1. TaWAl10 [P312], +2.4% uniaxial strain along [11-20]: SevenNet-l3i5 (machine-learned potential) atomic volume 15.8 Å³ per atom
2. ZnGeN2 [P21/c]: PET-MAD-S 1.6 (machine-learned potential) atomic volume 11.9 Å³ per atom [observed: ZnGeN2 (Pna21): volume 11.40 Å³/atom (diffraction)]
3. ordered InTe0.5Se0.5 [R3m]: PBE+D3(BJ)+SOC atomic volume 32.1 Å³ per atom
4. tetragonal tungsten trioxide [P4/ncc], -1.5% (100) biaxial strain: DFT-PBE atomic volume 13.8 Å³ per atom [observed: unstrained WO3 (P4/ncc): volume 13.74 Å³/atom (diffraction)]
5. SiGeN2O [P21]: SevenNet-l3i5 (machine-learned potential) atomic volume 13.1 Å³ per atom
6. cubic ReO3 [Pm-3m], at 10 GPa: optB88-vdW atomic volume 12.8 Å³ per atom [observed: ReO3 (Pm-3m) at ambient pressure: volume 13.02 Å³/atom (diffraction)]
7. AuInSeTe [P3m1]: TPSS atomic volume 31.5 Å³ per atom
8. hexagonal Ni2In [P63/mmc], at a pressure of 4 GPa: PET-MAD-S 1.6 (machine-learned potential) atomic volume 13.2 Å³ per atom [observed: Ni2In (P63/mmc) at ambient pressure: volume 13.56 Å³/atom (diffraction)]
9. double perovskite Cs2InBiBr6 [Fm-3m]: DFT-PBE atomic volume 41.3 Å³ per atom
10. ScCuOSe [Pmm2]: DFT-r2SCAN atomic volume 16.1 Å³ per atom
11. NbAl12 [Im-3]: SevenNet-0 (machine-learned potential) atomic volume 16.9 Å³ per atom
12. CaFeO2 [P4/mmm]: PET-OMat-S (machine-learned potential) atomic volume 12.8 Å³ per atom [observed: volume 12.69 Å³/atom (diffraction)]
13. Mg2InN [Cmcm]: DFT (LDA) atomic volume 16.4 Å³ per atom
14. RuNiAl2 [P4/mmm], +1.5% biaxial strain in the (001) plane: PET-OMat-S (machine-learned potential) atomic volume 13.1 Å³ per atom
15. BaSr2Ge3O9 [P4/mmm]: DFT-PBEsol atomic volume 11.3 Å³ per atom
16. Cu2TlSe2 [I4/mmm]: DFT-PBEsol atomic volume 20.2 Å³ per atom